Simulation summary

compound  symmetry  functional  volume [Å³ per atom]  lab value
MgCu2  P63/mmc  DFT-r2SCAN  14  MgCu2 (Fd-3m): volume 14.42 Å³/atom (diffraction)
BaFeF4  No. 36  HSEsol  15  volume 15.33 Å³/atom (diffraction)
ThSn2O6  No. 12  DFT-r2SCAN  14  -
Nb3W2Mo4  No. 164  DFT-r2SCAN  16  -
Li2Ti4O9  No. 12  r2SCANh  12  -
Ag6MoCl12  R-3  DFT-r2SCAN  24  -
Cu2CdGeTe3S  No. 8  r2SCAN+rVV10  26  -
Sc5Se2  No. 15  DFT-r2SCAN  22  -
Au4SnO4  No. 86  DFT-r2SCAN  17  -
α-Bi2O2(SeO3)  -  DFT-HSE06  17  volume 15.91 Å³/atom (293 K, diffraction)
Th2AsN2  No. 164  rev-vdW-DF2  21  -
Y6MgRh2  Immm  DFT-r2SCAN  27  -
Pr3SbO3  C2/m  r2SCAN+rVV10  21  -
Cr2Te3  P-31c  DFT-r2SCAN  26  volume 24.27 Å³/atom (diffraction)
CdInPSe  Pmn21  r2SCAN+rVV10  27  -
Fe8C  No. 139  DFT-r2SCAN  11  -
Fe4CoB2P  No. 140  DFT-r2SCAN  9  -
Mg2Cu3Ge  No. 194  DFT-r2SCAN  14  -
chalcopyrite BeGeN2  -  DFT-r2SCAN  9  -
PbCuAsO4  No. 2  HSE06+D3  15  -
beta-Nb2N  -  DFT-r2SCAN  13  -
Ag2SnTe2S  Cc  HSEsol  29  -
Cu(NH3)Cl  No. 199  DFT-r2SCAN  12  volume 12.41 Å³/atom (146 K, diffraction)
Cu2Te3  No. 51  DFT-r2SCAN  25  -